Simulation summary

ordered ZrSe1.75S0.25 (#160) / r2SCAN / volume per atom: 26 A^3/atom
Pt5Ag3 (Cmmm), neutral Pt-on-Ag antisite (next to 4 Ag and 8 Pt), 32-atom cell / BEEF-vdW / DOS near EF (about ±0.4 eV): 0.842 states/eV per atom
Ba2GeTe2F2 (P-4m2) / HSE06 / calculated width of the largest electronic gap close to EF: 1.085 eV / calculated ε(lowest unoccupied) − ε(highest occupied): 1.085 eV
intermetallic CaMn2Bi2 (#164) / LDA / largest atomic spin magnetic moment: 4.487 Bohr magnetons [lab value: ordered moment 3.85 μB (trigonal CaAl2Si2-type, for Mn, neutron diffraction)]
sodium neptunium oxide Na3NpO4 (#69), N-for-O substitution (site 2 of 3), 1/16 substitution / PBEsol+U+D4 / net magnetic moment of the simulation cell (spin only): 7 Bohr magnetons / largest atomic spin magnetic moment: 1.706 Bohr magnetons
intermetallic MgRuGa, (100) slab, thickness: approx. 10 Å, indexing: ordered cell / N12 / work function: 3.9 eV
ordered Ba0.25Sr0.75S(110) slab (#123), 12.2 Å slab / PBEsol+D3(BJ) / calculated minimum vertical band gap: 2.315 eV
intermetallic UFe4Al8 (#12), In-for-Al substitution (12-fold site), 1/16 substitution / HSE06 / DOS near EF (about ±0.4 eV): 0.351 states/eV per atom / spin polarisation of the electronic states near the Fermi level: -22.29 % / net magnetic moment of the simulation cell (spin only): 21.12 Bohr magnetons / largest atomic spin magnetic moment: 2.534 Bohr magnetons
zinc zirconium fluoride Zn2ZrF8 (#12) / SCAN+rVV10 (remark: doubtful: it includes the strain energy of another functional's geometry) / formation energy per atom: -3.2 eV per atom
Sr2Al2O5 (Ima2) / r2SCAN / volume per atom: 12 A^3/atom
Cu5PdAu6In4 (Fmmm) / r2SCAN / ρ: 13.06 g/cm3 / average nearest-neighbor distance: 2.762 Å / lattice constant a: 8.029 Å / unit-cell parameter b: 8.184 Å / cell length c: 15.99 Å / average distance d_avg from Pd to the 12 nearest atoms: 2.825 Å
La2CoPdC (P4/mmm) / LDA / DOS near EF (about ±0.4 eV): 0.543 states/eV per atom